Within r2SCAN meta-GGA, orthorhombic AgPS (space group Pnma, #62) (+1.2% biaxial strain in the (001) plane) (remark: without LO-TO splitting) is found to have a top zone-centre optical mode of 518 1/cm.

rhombohedral NiRhF6 (space group R-3, #148) was studied in DFT (PBEsol) (remark: without LO-TO splitting), where its top zone-centre optical mode equals 559 1/cm.

orthorhombic W2PtAg (space group Amm2, #38) was studied in DFT (PBEsol) (remark: without LO-TO splitting), where its top zone-centre optical mode equals 213 1/cm.

Within r2SCAN+D3(BJ), trigonal HfW2O8 (hafnium tungstate) (space group P-3m1, #164) (+1.6% biaxial strain in the (0001) plane, other dimensions held) (remark: without LO-TO splitting) is found to have a top zone-centre optical mode of 1041 1/cm.

orthorhombic CuGe2Te3 (space group Imm2, #44) was studied in DFT (PBEsol) (remark: without LO-TO splitting), where its top zone-centre optical mode equals 146 1/cm.

cubic Sc4Pd3PtBi4 (space group P-43m, #215) (on the lattice of Gd4Pd3PtBi4) was studied in DFT (PBEsol) (remark: without LO-TO splitting), where its top zone-centre optical mode equals 181 1/cm.

orthorhombic CdZn3TeSSe2 (space group Amm2, #38) was studied in r2SCAN meta-GGA (remark: without LO-TO splitting), where its top zone-centre optical mode equals 257 1/cm.

Within r2SCAN meta-GGA, cubic Ba2GaTaO6 (space group Fm-3m, #225) (remark: without LO-TO splitting) is found to have a top zone-centre optical mode of 789 1/cm.

trigonal CuInSe2 (copper indium diselenide) (space group P3m1, #156) was studied in r2SCAN meta-GGA (remark: without LO-TO splitting), where its top zone-centre optical mode equals 231 1/cm. As measured, CuInSe2 (I-42d) has a highest zone-centre phonon of 212 cm⁻¹ (unpolarised far-infrared reflectivity).

Within DFT (PBEsol), tetragonal LaTaAsO (space group P4/nmm, #129) (remark: without LO-TO splitting) is found to have a top zone-centre optical mode of 441 1/cm.

PdNO2F6 (space group Cmmm) (at 1.5 GPa) was studied in r2SCAN+D3(BJ) (remark: without LO-TO splitting), where its top zone-centre optical mode equals 2448 1/cm.

Within B3LYP, cubic InTaO4 (indium tantalate) (space group F-43m, #216) (remark: without LO-TO splitting) is found to have a top zone-centre optical mode of 1010 1/cm. In experiments on InTaO4 (P2/c), the highest zone-centre phonon is 829 cm⁻¹ (powder, Raman scattering).

Within r2SCAN meta-GGA, trigonal La2O2Se (lanthanum oxyselenide) (space group P-3m1, #164) (at 2 GPa) (remark: without LO-TO splitting) is found to have a top zone-centre optical mode of 395 1/cm.

Within SevenNet-l3i5 (machine-learned potential), orthorhombic TiTaRe2 (space group Pmmm, #47) (remark: without LO-TO splitting) is found to have a top zone-centre optical mode of 241 1/cm.

LaSn2 (space group P-3m1) (on the lattice of SrSn2) was studied in HSE06 hybrid DFT (remark: without LO-TO splitting), where its top zone-centre optical mode equals 117 1/cm.

Within HISS, tetragonal Au2AgZn (space group P4/mmm, #123) (at 3 GPa) (remark: without LO-TO splitting) is found to have a top zone-centre optical mode of 178 1/cm.

monoclinic VP2 (vanadium diphosphide) (space group C2/m, #12) was studied in HSE06 hybrid DFT (remark: without LO-TO splitting), where its top zone-centre optical mode equals 487 1/cm.

monoclinic CaTl2I4 (space group C2/m, #12) (-1.2% uniaxial strain along [010]) was studied in DFT (PBEsol) (remark: without LO-TO splitting), where its top zone-centre optical mode equals 183 1/cm.

Within PET-OMat-S (machine-learned potential), orthorhombic V2B3 (space group Cmcm, #63) (+2% uniaxial strain along [100]) (remark: without LO-TO splitting) is found to have a top zone-centre optical mode of 921 1/cm.

Within SevenNet-0 (machine-learned potential), ZnSc2SeS3 (space group Cm) (remark: without LO-TO splitting) is found to have a top zone-centre optical mode of 309 1/cm.

cubic SnGe5N8 (space group F-43m, #216) (+1.6% biaxial strain in the (001) plane) was studied in DFT (PBEsol) (remark: without LO-TO splitting), where its top zone-centre optical mode equals 859 1/cm.

tetragonal Sc3Ga (space group I4/mmm, #139) was studied in HSE06 hybrid DFT (remark: without LO-TO splitting), where its top zone-centre optical mode equals 292 1/cm.

TiNbRu3Ga (space group Amm2) (+3% uniaxial strain along [001]) was studied in PET-OMat-S (machine-learned potential) (remark: without LO-TO splitting), where its top zone-centre optical mode equals 253 1/cm.

hexagonal Mg3AlB8 (space group P6/mmm, #191) was studied in DFT (PBEsol) (remark: without LO-TO splitting), where its top zone-centre optical mode equals 872 1/cm.

Within HSE06 hybrid DFT, tetragonal ZrHfAg (space group P4/nmm, #129) (remark: without LO-TO splitting) is found to have a top zone-centre optical mode of 178 1/cm.

ScBiSe3 (space group P21/m) was studied in PET-OMAD-S+D3(BJ) (machine-learned potential) (remark: without LO-TO splitting), where its top zone-centre optical mode equals 280 1/cm.

trigonal Ni3Al2Sn (space group P-3m1, #164) was studied in DFT (PBEsol) (remark: without LO-TO splitting), where its top zone-centre optical mode equals 304 1/cm.

Within DFT-LDA, trigonal Sn3S2Se4 (space group P-3m1, #164) (+1.5% biaxial strain in the (0001) plane) (remark: doubtful: it relaxed to a cell whose proportions differ from the given one's by over 8%; without LO-TO splitting) is found to have a top zone-centre optical mode of 305 1/cm.

Within DFT (PBEsol), tetragonal CsAgBr2 (space group P4/nmm, #129) (remark: without LO-TO splitting) is found to have a top zone-centre optical mode of 164 1/cm.

Within PET-OMAD-S (machine-learned potential), tetragonal Sn3Ge2C (space group I-4m2, #119) (remark: without LO-TO splitting) is found to have a top zone-centre optical mode of 452 1/cm.

trigonal HfPdTe4 (space group P-3m1, #164) was studied in PET-OMat-S (machine-learned potential) (remark: without LO-TO splitting), where its top zone-centre optical mode equals 190 1/cm.

Within rVV10, trigonal TiTaCSe2 (space group P3m1, #156) (remark: without LO-TO splitting) is found to have a top zone-centre optical mode of 534 1/cm.